According to r2SCAN+D3(BJ)-ATM, Ga1 N1 Zr2 (space group R-3m) has a density of states within about 0.2 eV of the Fermi level of 0.368 states/eV per atom and a mean Fermi velocity of 4.992 10⁵ m/s. At the GFN1-xTB (tight binding) level, omega-Nb (space group P6/mmm) shows a volume of 20 Å³/atom. Experiment gives Nb (Im-3m) a volume of 17.98 Å³/atom (diffraction). At the BLYP level, rubidium phosphide (Rb3P) (space group P6_3/mmc) (remark: without LO-TO splitting) shows a top optical phonon of 156 cm-1. At the DFT (PBEsol) level, Al1 Cu2 Sr1 (space group R-3m) shows an elastic Debye temperature of 299.8 K. At the TASK level, Lu2 Mg1 N1 (space group P6_3/mmc) shows a density of states within about 0.2 eV of the Fermi level of 0.733 states/eV per atom. At the r2SCAN meta-GGA level, TiO2(B) (space group C2/m) (+1% uniaxial strain along [001]) shows a lattice constant a of 12.17 Å, a lattice constant b of 3.725 Å, a lattice constant c of 6.626 Å, a density of 3.703 g/cm³, a mean distance to the nearest neighbour of 1.850 Å and a shortest distance from O to its first shell of neighbours of 1.767 Å. In experiments on TiO2 (C2/m), a = 12.179, b = 3.741, c = 6.525 Å (powder, diffraction, on the paper's own axes). In experiments on unstrained TiO2 (TiO2(B), monoclinic, C2/m), the density is 3.73 g/cm³. At the DFT (PBEsol) level, wurtzite magnesium telluride (-3% [11-20] uniaxial strain, lateral dimensions fixed) (remark: without LO-TO splitting) shows a top optical phonon of 273 cm-1. At the r2SCAN meta-GGA level, Ca1 Mg3 N6 Sb2 (space group P1) shows a volume of 14 Å³/atom. At the HSE06 hybrid DFT level, Ca1 N4 Sn2 Sr1 (space group P4mm) shows a calculated smallest direct gap of 2.179 eV. According to WC, Al1 Hf1 Pt5 (space group P4/mmm) has a density of states within about 0.2 eV of the Fermi level of 0.340 states/eV per atom. According to r2SCAN meta-GGA, Ge4 Mn3 S3 Se4 (space group R3m) (remark: not the ground state) has a largest spin moment on one atom of 4.634 μB. At the SevenNet-l3i5 (machine-learned potential) level, Cd1 Ir1 Ni1 Zr1 (space group F-43m) shows a lowest optical phonon at the zone centre (negative if imaginary) of 95.48 cm⁻¹.